[HSE06] WYN3 (P2_1/m, monoclinic): theoretical band gap = 2.34 eV
[HSE06] Mg2Si (Fm-3m), +3% biaxial strain in the (110) plane: theoretical band gap = 0.36 eV [experimental value: unstrained Mg2Si (Fm-3m): band gap 0.77 eV (extrapolated to 0 K)]
[HSE06] 33R-silicon carbide, +1% biaxial strain in the (11-20) plane, other dimensions held: theoretical band gap = 2.80 eV [experimental value: unstrained SiC (33R, R3m): band gap 3.0 eV]
[HSE06] Sc3TaO (Pm-3m): theoretical band gap = 0.00 eV
[HSE06] Al6PSb5 (Pmm2, orthorhombic): theoretical band gap = 1.26 eV
[LDA] MgAuZn2Se4 (I-42m), +2.4% biaxial strain in the (001) plane: theoretical band gap = 0.00 eV
[HSE06] CoFe3Nb2 (R-3m, rhombohedral): theoretical band gap = 0.00 eV
[HSE06] Al4Ga3P6As (R3m, rhombohedral): theoretical band gap = 1.83 eV
[AM05] Ga2In3As2P3 (R3m, rhombohedral) (remark: doubtful: the gap is so narrow that the bands may be crossed or inverted): theoretical band gap = 0.02 eV
[HSE06] HgAlSBr (Cm), on the lattice of HgAlSeBr: theoretical band gap = 2.14 eV
[HSE06] ordered MgSe0.6Te0.4 (Imm2, orthorhombic): theoretical band gap = 2.73 eV
[HSE03+SOC] ordered HgS0.2Te0.8 (R3m, rhombohedral): theoretical band gap = 0.00 eV